Computed values

Hf<sub>2</sub>SnO<sub>6</sub> (space group Pbcn, no. 60); r2SCAN; cell volume per atom: 12 Å³/atom
V<sub>6</sub>O<sub>7</sub> (space group Fm-3m, no. 225); r2SCAN; cell volume per atom: 9 Å³/atom
Cr<sub>5</sub>S<sub>7</sub>Cl (space group R3m, no. 160); PBE; cell volume per atom: 18 Å³/atom
NaLiSiF<sub>6</sub> (space group F-43m, no. 216); PBE; cell volume per atom: 12 Å³/atom
Cs<sub>2</sub>NaTaS<sub>4</sub> (space group P2<sub>1</sub>/m, no. 11); r2SCAN; cell volume per atom: 33 Å³/atom
SrMoO<sub>4</sub> (strontium molybdate) (space group I4<sub>1</sub>/amd, no. 141); PBE; cell volume per atom: 17 Å³/atom; vs measured: SrMoO4 (I41/a): volume 14.59 Å³/atom (diffraction)
cubic cadmium telluride (space group F-43m, no. 216); HSE06+D3; cell volume per atom: 34 Å³/atom; vs measured: volume 34.01 Å³/atom (diffraction)
GdBi<sub>2</sub> (space group P4/nmm, no. 129); r2SCAN; cell volume per atom: 31 Å³/atom
Na5CuO2Se (space group P4/mmm); r²SCAN+rVV10; cell volume per atom: 19 Å³/atom
Cs2SrTa2O7 (space group I4/mmm); r2SCAN; cell volume per atom: 16 Å³/atom
CeYCo<sub>6</sub>B<sub>4</sub> (space group P6/mmm, no. 191); r2SCAN; cell volume per atom: 11 Å³/atom
Tl<sub>3</sub>TaS<sub>4</sub> (space group P6<sub>3</sub>, no. 173); r2SCAN; cell volume per atom: 34 Å³/atom; vs measured: Tl3TaS4 (I-43m): volume 28.20 Å³/atom (diffraction)